formula & symmetry & case & functional & remark & result & measured \\
\hline
MoO3-II & P21/m & uniaxial [010] strain of +1% & rev-vdW-DF2 & - & energy relative to the unstrained cell 0.871 meV/atom; uniaxial stress, positive in tension 2.279 GPa & - \\
MgMnSeTe & Pm & - & HSE06 & - & magnetic moment 0.0 μB per atom & - \\
SnWSeTe3 & P3m1 & P = 3 GPa & PBEsol & - & density of states within about 0.2 eV of the Fermi level 0.407 states/eV per atom & - \\
Ag5CuSn2 & Pm & +1.6% (001) biaxial strain & PET-MAD-S 1.6 (machine-learned potential) & - & volume 18 Å³ per atom & - \\
Sn4S5Se3 & Cm & Cm configuration, 54% heteroatomic pairs & PET-OMAD-S (machine-learned potential) & doubtful: it includes the strain energy of another functional's geometry & formation energy -0.4 eV per atom & - \\
AlN & F-43m & - & PBE & - & Poisson's ratio (Hill average) 0.241; Vickers hardness (empirical estimate) 18.31 GPa; longitudinal speed of sound in a polycrystal 10.55 km/s; transverse speed of sound in a polycrystal 6.165 km/s; elastic Debye temperature 924.6 K & AlN (P63mc): Vickers hardness 12 GPa (ceramic, hot-pressed), transverse speed of sound 6360 m/s, Debye temperature 967 K (from elastic constants, from the measured elastic constants of Gerlich); AlN (hexagonal, P63mc): Poisson's ratio 0.25 (ceramic); AlN (wurtzite, P63mc): longitudinal speed of sound 10127 m/s \\
GaAl4P4As & R3m & at 4 GPa & HSE06+D3(BJ) & - & theoretical smallest direct gap 2.921 eV & - \\
Ba3ZnP2Se & P4/mmm & - & HSE06@PBE & - & theoretical smallest direct gap 1.478 eV & - \\
fluorite-type SnO2 & Fm-3m & on the lattice of ZrO2 & PBEsol & - & mean distance to the nearest neighbour 2.194 Å; mean distance from the Sn site to its 8 nearest neighbours 2.194 Å & - \\
In5Ga3Se8 & P3m1 & - & MACE-MPA-0+D3(BJ) (machine-learned potential) & - & volume 28 Å³ per atom & - \\
MnRh3B2C2 & P-6m2 & - & PBEsol & doubtful: it includes the strain energy of another functional's geometry & formation energy 0.0 eV per atom & - \\
α-LiAlO2 & - & - & HSE06@PBE & - & theoretical band gap 8.3 eV & - \\
MgNi3V4O12 & C2/m & - & PBE+U & - & formation energy -2.0 eV per atom & - \\
WSO6 & P4mm & - & PBE & - & density 5.110 g/cm³; mean distance to the nearest neighbour 1.611 Å; lattice constant a 4.872 Å; lattice constant c 4.270 Å; mean distance from the S site to its 3 nearest neighbours 1.566 Å & - \\
SnCdO2 & P4mm & - & PBE+D3(BJ) & - & density 6.549 g/cm³; mean distance to the nearest neighbour 2.214 Å; lattice constant a 3.950 Å; mean distance from the Cd site to its 4 nearest neighbours 2.239 Å & - \\
Mn2SSe & C2/m & +1.6% axial strain along [001] at fixed cross-section & HSE06 & - & largest spin moment on one atom 4.400 μB & - \\
alpha-GeTe & R3m & -1% (0001) biaxial strain & PBE & without LO-TO splitting & highest zone-center phonon 149 cm⁻¹ & unstrained GeTe (rhombohedral ferroelectric, R3m): highest zone-centre phonon 127 cm⁻¹ (Raman scattering) \\
GaAl7N8 & Cmmm & - & PET-OMat-S+D3(BJ) (machine-learned potential) & - & volume 8 Å³ per atom & - \\
KNaHI & P4mm & - & GW (G₀W₀@PBE) & - & theoretical band gap 5.6 eV & - \\
CoAgAlAs & Pm & -1.5% biaxial strain in the (001) plane & PBE & - & density of states within about 0.2 eV of the Fermi level 0.557 states/eV per atom; energy relative to the unstrained cell 2.813 meV/atom; mean in-plane stress, positive in tension -2.048 GPa & - \\
Sr2ZrIrO6 & P4/mmm & - & SCAN & - & spin polarisation near the Fermi level -60.60 % & - \\
cubic BaTiO3 & Pm-3m & +2.4% (001) biaxial strain, out-of-plane dimension fixed & PW91 & doubtful & hole mass (harmonic mean over directions) 1.289 m_e & - \\
Ta2WMo3 & Amm2 & - & PBE+SOC & - & density of states within about 0.2 eV of the Fermi level 0.511 states/eV per atom & - \\
VHf & Pm-3m & - & SCAN & not the ground state; doubtful & volume 18 Å³ per atom & - \\